{"formula": "HfNiSi2", "sg": "Pmma, #51", "case": "P = 6 GPa", "xc": "PBE", "calculated energy band gap [eV]": 0.0}
{"formula": "TiMo2PtS8", "sg": "P3m1, #156", "case": "(0001) in-plane biaxial strain of -1%", "xc": "optB88-vdW", "calculated energy band gap [eV]": 0.0}
{"formula": "ordered In0.5Al0.5N", "sg": "P3m1, #156", "case": "(0001) in-plane biaxial strain of +1.5%", "xc": "GW (G0W0 from PBE)", "calculated energy band gap [eV]": 1.5, "experiment": "In0.5Al0.5N (alloy, wurtzite, P63mc): optical gap = 2.56 eV (film, sputtered on sapphire, degenerate n-type 10^20-10^21 cm-3, Burstein-Moss shifted)"}
{"formula": "ordered Ge0.5Si2.5N4", "sg": "Pm, #6", "case": "sheared by +1.12% between the [001] and [010] axes", "xc": "PBE", "calculated energy band gap [eV]": 3.9}
{"formula": "CSi2O6", "sg": "C222, #21", "xc": "mBJ", "calculated energy band gap [eV]": 8.2}
{"formula": "RbI", "sg": "Pm-3m", "case": "on the lattice of CsI", "xc": "HSEsol", "calculated energy band gap [eV]": 3.9, "experiment": "unstrained RbI (rocksalt, Fm-3m): band gap = 6.1 eV"}
{"formula": "GaVSn2", "sg": "R3m, #160", "xc": "r2SCAN", "calculated energy band gap [eV]": 0.0}
{"formula": "Hf3ZrO8", "sg": "P2/m", "case": "at 3 GPa", "xc": "PBE", "calculated energy band gap [eV]": 3.8}
{"formula": "rock-salt ZnO", "sg": "Fm-3m", "case": "+3% biaxial strain in the (001) plane", "xc": "GW (G0W0 from PBE)", "calculated energy band gap [eV]": 1.7, "experiment": "unstrained ZnO (P63mc): band gap = 3.2 eV (300 K)"}
{"formula": "In3Al3PSb5", "sg": "P3m1", "xc": "PW91", "calculated energy band gap [eV]": 0.0}
{"formula": "CoNi2Ge6", "sg": "I4/mmm, #139", "case": "(001) in-plane biaxial strain of +1%", "xc": "r2SCAN", "calculated energy band gap [eV]": 0.0}
{"formula": "Pb2HfSnO6", "sg": "P4mm, #99", "case": "P4mm site ordering, fraction of unlike pairs = 67%", "xc": "HSE06@PBE", "calculated energy band gap [eV]": 3.5}
{"formula": "ordered AlP0.25As0.75", "sg": "P-43m, #215", "case": "+2% strain along the [001] axis, no transverse cell relaxation", "xc": "GW (G0W0 from PBE)", "calculated energy band gap [eV]": 1.8}
{"formula": "HgZn7Te8", "sg": "Pm", "case": "+3% biaxial strain in the (010) plane", "xc": "GLLB-SC", "calculated energy band gap [eV]": 0.9}
{"formula": "CuPt-ordered Ga2PAs", "sg": "R3m", "xc": "r²SCAN0", "calculated energy band gap [eV]": 2.8, "experiment": "Ga2PAs (alloy, F-43m): band gap = 2.0 eV (300 K)"}
{"formula": "zinc-blende ZnS", "case": "-1% uniaxial deformation along [111]", "xc": "PBE", "calculated energy band gap [eV]": 2.2, "experiment": "unstrained ZnS (β, zincblende, F-43m): band gap = 3.84 eV"}